First-principles data

Crystal, Space group, System, Functional, Remark, Result, observed
LaNi2P2, I4/mmm, "(001) surface, no spin", GGA-PBE, -, work function 2.08 eV, -
4H-SiC co-doped with Al (10^20.5 cm⁻³) and Ge (10^19.8 cm⁻³) and grown at 2200 °C with an anion share of 1, -, -, HSE06 defect energies in mass action, "in holes, at the solubility limit", log10 of the doping limit per cubic centimeter 19.38, -
Li2SeO4, Fddd, -, r2SCAN+D4, -, net magnetic moment μ 0.00 μ_B/atom, -
zeolitic SiGeO4 (IZA code STF) under 6 bar at 375 K, -, -, PBE-D3(BJ), -, energy ΔE above the quartz-type phase 17.8 kJ/mol per T, -
"GaAs: GaAs with 3 As added, in charge state −1, structure 72ad05", -, -, our DFT code (PBEsol), -, E_rel (start = 0) -0.04 eV, -
TmAgSe2, P212121, interstitial H, "the study of a defect (r2SCAN, against HSE06's band edges)", -, ΔE_f of the defect at midgap under optimal growth conditions for its formation 1.73 eV, -
AcInI, P-3m1, -, vdW-DF-cx, -, volume 38.2 A^3/atom, -
"C2H4/MgO(001) (Ca site, ε = +1%)", -, -, VASP (PBE-D3), -, binding energy (BE) 0.292 eV, -
"crystal of WS2 grown under hydrogen at 10^−2.5 bar, anion share 0.7 and a temperature of 1100 °C, with niobium doping of 10^20.7 per cm³", -, -, our DFT code (r2SCAN), "hydrogen from H2 or its compound with the anion, whichever gives it the lower chemical potential", log10 of the p-type carrier density in 1/cm³ 20.70; log10(compensating charge concentration [cm^-3]) 12.14; supersaturation in energy terms -0.0880 eV, -
La2NiC2, I4/mmm, -, r²SCAN, -, mass per unit volume 6.35 g/cc; energy above the convex hull of competing phases 169 meV atom⁻¹; E_coh 5.68 eV atom⁻¹; density of states at the Fermi energy 0.11 per eV per atom, -
BaMg2Sb2, Pnma, -, r2SCAN+rVV10, -, volume 31.4 A^3/atom, BaMg2Sb2 (P-3m1): volume = 31.92 Å³/atom (diffraction)
"Al2O3: the α-Al2O3(0001) surface with 1 O and 3 H added, structure 1d24f5", -, -, our DFT code (PBEsol), -, E_rel (start = 0) 0.05 eV, -
GaN doped with magnesium (10^17.9 cm⁻³) and oxygen (10^18.5 cm⁻³) and annealed at 850 °C following growth at 1000 °C in 10^0 bar of hydrogen with anion share 1, -, -, VASP (PBEsol with hybrid band edges), "hydrogen from H2 or its compound with the anion, whichever gives it the lower chemical potential", acceptor depth 0.529 eV, -
yuanjiangite (AuSn), -, -, "a learned potential, on slabs that it relaxed and DFT didn't", -, "average surface energy of the equilibrium crystal shape from slabs relaxed with a machine-learned potential rather than DFT 0.96 J/m²; relative area of the predominant {hkl} family on the equilibrium crystal shape (ECS), from MLIP-optimized slabs without DFT reoptimization 21 %; flatness of the equilibrium crystal shape from slabs relaxed with a machine-learning potential rather than DFT 1; Wulff shape elongation (MLIP-relaxed slabs, no DFT relaxation) 1.11; sphericity of the equilibrium crystal shape from slabs relaxed with a machine-learning potential rather than DFT 0.97", -
(100)-oriented CdW2S7 surface, C2, -, r2SCAN+rVV10, perhaps lowered by a distortion, surface energy σ 0.32 J/m², -
RhAuZn2, I4/mmm, -, r²SCAN, -, mass per unit volume 12.53 g/cc; energy above the convex hull of competing phases 57 meV atom⁻¹; E_coh 3.30 eV atom⁻¹; density of states at the Fermi energy 0.35 per eV per atom, -
RhF3, R-3c, -, r²SCAN, -, mass per unit volume 5.67 g/cc; energy above the convex hull of competing phases -268 meV atom⁻¹; E_coh 3.83 eV atom⁻¹, -
"MgTe incorporating 17% ZnTe and 10^15.8 nitrogen atoms per cm³, grown at 700 °C with anion share 0.7 under a hydrogen pressure of 10^0 bar and subsequently heat-treated at 600 °C", -, -, HSE (33% exact exchange) defect energies in mass action, -, log10 of the p-type carrier density in 1/cm³ 15.66, -
strained Si(111) (+2%) functionalized with ⅔ monolayer of H and ⅓ monolayer of I, -, -, VASP (PBE), -, ΔE_graft -0.246 eV per site; ionization energy 4.94 eV; electron affinity (EA) 4.49 eV, -
Ba3LaRhO6, R-3c, -, r²SCAN, -, volume 16.8 A^3/atom, -
Ag2BeCl4, Fd-3m, -, DD-RSH-CAM with spin-orbit coupling, -, theoretical VBM–CBM gap 5.49 eV, -
Y2RuGe, Fm-3m, -, r²SCAN, -, enthalpy of formation -0.51 eV atom⁻¹, -
NiPt2Zn, P4/mmm, -, GGA-PBE, -, net magnetic moment μ 0.23 μ_B/atom, -
GaP with 1×10¹⁵ cm⁻³ Be at +0.45% strain, -, -, effective-mass theory with HSE06 parameters, -, root-mean-square radius 2.45 nm, -